Simulation summary

With r2SCAN, we obtain for TiSiC$_{2}$ (P6$_{3}$mc) a cell volume per atom of 11.7 Å3/atom.
With HSE06+D3, we obtain for Ga5H9 (I4mm) (remark: doubtful: two programs disagree under rev-vdW-DF2) a cell volume per atom of 17.4 Å3/atom.
With LDA, we obtain for Ti2CoPd2Si4 (P-3m1) (-0.8% uniaxial strain along [11-20]) a cell volume per atom of 14.8 Å3/atom.
Calculations on ZrTi$_{2}$VC$_{4}$ (C2/m) with PBEsol yield a cell volume per atom of 10.3 Å3/atom.
Calculations on CeIrAl4Ga2 (P4/mmm) with SevenNet-l3i5 (machine-learned potential) yield a cell volume per atom of 18.8 Å3/atom.
Calculations on K$_{2}$ZnCl$_{2}$Br$_{2}$ (I4/mmm) with PET-OMat-S (machine-learned potential) yield a cell volume per atom of 29.8 Å3/atom.
Calculations on Ba$_{3}$Mg$_{2}$Cu$_{2}$As$_{4}$ (P$\bar{3}$m1) (+1% uniaxial strain parallel to [11$\bar{2}$0]) with r2SCAN yield a cell volume per atom of 26.0 Å3/atom.
Calculations on TaS$_{2}$ (R3m) (external pressure of 6 GPa) with vdW-DF3-opt2 yield a cell volume per atom of 17.5 Å3/atom. When TaS2 (Fmm2) at ambient pressure is measured, the volume is 35.06 Å³/atom (diffraction).
With mBEEF, we obtain for CsFeSb (P4/nmm) (external pressure of 8 GPa) a cell volume per atom of 26.0 Å3/atom.
With vdW-DF-C09, we obtain for NaTaO$_{2}$ (P6$_{3}$/mmc) a cell volume per atom of 10.8 Å3/atom.
Calculations on ordered PbGe$_{0.75}$Sn$_{0.25}$ (Cmm2) (biaxially strained by +3% in the (100) plane) with PBEsol yield a cell volume per atom of 33.3 Å3/atom.
Calculations on PtZn7 (Fm-3m) (+1.5% biaxial strain in the (110) plane) with PBEsol (remark: doubtful: the k-mesh, or the interpolation on it, may be too coarse) yield a cell volume per atom of 14.1 Å3/atom.